DFT results

According to DFT (PBEsol), SrCa3Rh6Zn2 (R3m) has a bulk modulus of 114 GPa.
According to DFT (PBEsol), ordered ZnS0.25Se0.75 (P-43m) has a lowest optical phonon at the zone centre (negative if imaginary) of 67.07 cm⁻¹, a mean lattice thermal conductivity at 300 K of 16.84 W/(m K) and a mean lattice thermal conductivity at 300 K with a single isotope of each element of 17.50 W/(m K).
According to SevenNet-l3i5 (machine-learned potential), LaCuO2 (P63/mmc) has a volume of 18 Å³ per atom. Experiment gives LaCuO2 (R-3m) a volume of 18.10 Å³/atom (diffraction).
According to EAM (force field), NiCuAg3 (Cm) (at p = 8 GPa) (remark: without LO-TO splitting) has a top optical phonon of 211 cm⁻¹.
At the DFT (PBEsol) level, Sc2AsPSe6Te2 (P1) (remark: without LO-TO splitting) shows a top optical phonon of 402 cm⁻¹.
According to rMGGAC, Al3BN2P2 (P-4m2) has a computed smallest direct gap of 1.041 eV.
At the r2SCAN meta-GGA level, MgFeF6 (R-3) shows a lowest optical phonon at the zone centre (negative if imaginary) of -702.4 cm⁻¹.
According to r2SCAN meta-GGA, ordered Mg0.6Zn0.4O (I4/mmm) has a mean lattice thermal conductivity at 300 K of 14.46 W/(m K), a lattice thermal conductivity across the c axis at 300 K of 16.16 W/(m K) and a mean lattice thermal conductivity at 300 K with a single isotope of each element of 14.80 W/(m K).